Q: What does GGA-PBE give for Pb4SeTe3 (R-3m) (-3% uniaxial strain along [11-20])?
A: The computed electronic band gap is 0.44 eV.

Q: What does WC give for tetragonal calcium lanthanum sulphide (CaLa2S4) (I-42d) (+2% biaxial strain in the (001) plane)?
A: The computed electronic band gap is 1.99 eV.
When unstrained CaLa2S4 (Th3P4 type, I-43d) is measured, the band gap is 2.7 eV (powder).

Task: estimate the GGA-PBE result for rhombohedral InAlTe2 (R-3m).
Answer: computed electronic band gap 0.00 eV

Q: What does GW (G0W0 from PBE) give for Hf3SiO8 (Immm)?
A: The computed electronic band gap is 4.36 eV.

Q: What does GLLB-SC give for trigonal Mg4Se3Te (P3m1)?
A: The computed electronic band gap is 3.53 eV.

Q: What does HSE06@PBE give for cubic PbFCl (F-43m)?
A: The computed electronic band gap is 4.78 eV.
In experiments on PbFCl (P4/nmm), the band gap is 5.2 eV (single crystal, reflection spectroscopy).

Task: estimate the GW (G0W0 from PBE) result for half-Heusler TiPtSn (F-43m) (+1.5% biaxial strain in the (001) plane).
Answer: computed electronic band gap 0.94 eV

Task: estimate the GGA-PBE result for trigonal Ba2HfZrTe6 (P-3m1) (at 3 GPa).
Answer: computed electronic band gap 0.00 eV

Q: What does GGA-PBE give for monoclinic Pt4Si3Ge (Pm)?
A: The computed electronic band gap is 0.00 eV.

Task: estimate the HSE result for hexagonal Sc2YAlO6 (P-6m2) (on the lattice of Sc2InAlO6).
Answer: computed electronic band gap 5.10 eV

Task: estimate the r²SCAN+D3(BJ) result for GaAlBi2 (P3m1).
Answer: computed electronic band gap 0.00 eV

Task: estimate the HSE06@PBE result for orthorhombic KYSn2O6 (Amm2) (started as Amm2).
Answer: computed electronic band gap 3.19 eV

Task: estimate the GGA-PBE result for GeSi4C4Sn (Imm2).
Answer: computed electronic band gap 0.00 eV

Task: estimate the MS2 result for FeSi-type RuSi (P213) (+1.5% uniaxial strain along [001]).
Answer: computed electronic band gap 0.28 eV
Measurements on unstrained RuSi (P213) find a band gap of 0.26 eV (electrical transport).

Q: What does r²SCAN+rVV10 give for trigonal In3GaSe3S (P3m1) (+4.5% shear strain between [1-100] and [0001])?
A: The computed electronic band gap is 0.89 eV.

Task: estimate the GW (G0W0 from PBE) result for rhombohedral BaTiO3 (R3m).
Answer: computed electronic band gap 4.29 eV
As measured, BaTiO3 (P4mm) has a band gap of 3.2 eV (undoped).

Task: estimate the optB88-vdW result for ZrRuN2 (R-3m) (-3% uniaxial strain along [11-20]).
Answer: computed electronic band gap 0.21 eV

Q: What does HSE06@PBE give for cubic Al3InAs4 (P-43m) (+0.5% uniaxial strain along [110])?
A: The computed electronic band gap is 1.85 eV.

Q: What does WC give for CoCu (P3m1)?
A: The computed electronic band gap is 0.00 eV.

Q: What does MS2 give for an atomically thin sheet of InSbTe3?
A: The computed electronic band gap is 0.37 eV.

Q: What does GGA-PBEsol give for orthorhombic PbIn2O4 (Ama2) (+1.5% shear strain between [001] and [010])?
A: The computed electronic band gap is 2.38 eV.

Task: estimate the LDA result for In6P5As (Pmm2).
Answer: computed electronic band gap 0.30 eV

Q: What does WC give for alpha-TiO (C2/m)?
A: The computed electronic band gap is 0.00 eV.

Q: What does PBE0@PBE give for AlB3N4 (Pmm2) (at 2 GPa)?
A: The computed electronic band gap is 5.27 eV.